r2SCAN run on TiNbCN (space group I41md), Ta substituting for Nb, 1 in 8 finished: a-axis length = 4.360 Å, c-axis lattice parameter = 8.786 Å, average distance from the dopant site to its 6 nearest neighbors = 2.181 Å, ΔV/V (per-atom volumes) = -0.060 %
PBEsol run on Ir2Co3Ag (space group P3m1) finished: a-axis length = 2.651 Å, c-axis lattice parameter = 12.76 Å, D_calc = 14.31 g/cm^3, nearest-neighbor distance averaged over all atoms = 2.525 Å, minimum interatomic distance = 2.437 Å
rev-vdW-DF2 run on SbNS (space group P21/c) finished: a-axis length = 8.606 Å, lattice parameter b = 4.766 Å, c-axis lattice parameter = 8.763 Å, D_calc = 3.141 g/cm^3, nearest-neighbor distance averaged over all atoms = 2.009 Å, conventional-cell β = 99.06 °
HSE06 run on K3ScCl6 (space group R-3), Y_Sc center, 1 in 4 finished: a-axis length = 7.760 Å, c-axis lattice parameter = 18.27 Å, average distance from the dopant site to its 6 nearest neighbors = 2.634 Å, ΔV/V (per-atom volumes) = 1.854 %
HSE06 run on HgZn3S3Se (space group R3m) finished: a-axis length = 3.965 Å, c-axis lattice parameter = 78.18 Å
r2SCAN run on Cu2MnSiS4 (space group I-42m), Al_Si center, 1 in 5 finished: a-axis length = 5.349 Å, c-axis lattice parameter = 10.32 Å, average distance from the dopant site to its 4 nearest neighbors = 2.253 Å, ΔV/V (per-atom volumes) = 0.563 %
HSE06 run on TlPtAsO6 (space group P312) finished: a-axis length = 5.051 Å, c-axis lattice parameter = 4.708 Å, D_calc = 9.103 g/cm^3, nearest-neighbor distance averaged over all atoms = 1.904 Å, minimum interatomic distance = 1.841 Å
PBEsol run on B2 CoGa, Sn_Ga center, 1 in 16 finished: a-axis length = 2.859 Å, average distance from the dopant site to its 8 nearest neighbors = 2.525 Å, ΔV/V (per-atom volumes) = 1.997 %
r2SCAN run on CaV2O6 (space group C2/m) finished: a-axis length = 10.12 Å, lattice parameter b = 3.642 Å, c-axis lattice parameter = 7.141 Å, D_calc = 3.090 g/cm^3, nearest-neighbor distance averaged over all atoms = 1.781 Å, conventional-cell β = 103.6 °; vs experiment: a = 10.063, b = 3.674, c = 7.04 Å (powder, synchrotron X-ray diffraction, on the paper's own axes)
r2SCAN run on La8As3P3N (space group R-3m), S_P center, 1 in 6 finished: a-axis length = 8.499 Å, c-axis lattice parameter = 20.95 Å, average distance from the dopant site to its 6 nearest neighbors = 3.009 Å, ΔV/V (per-atom volumes) = -0.546 %
PBEsol run on A15 V3Pt (space group Pm-3n), Hf_V center, 1 in 24 finished: a-axis length = 4.782 Å, average distance from the dopant site to its 14 nearest neighbors = 2.833 Å, ΔV/V (per-atom volumes) = 1.796 %
HSE06 run on ordered Hg0.25Zn0.75S (space group P3m1) finished: a-axis length = 3.911 Å, c-axis lattice parameter = 12.90 Å, D_calc = 5.101 g/cm^3, nearest-neighbor distance averaged over all atoms = 2.369 Å, minimum interatomic distance = 2.336 Å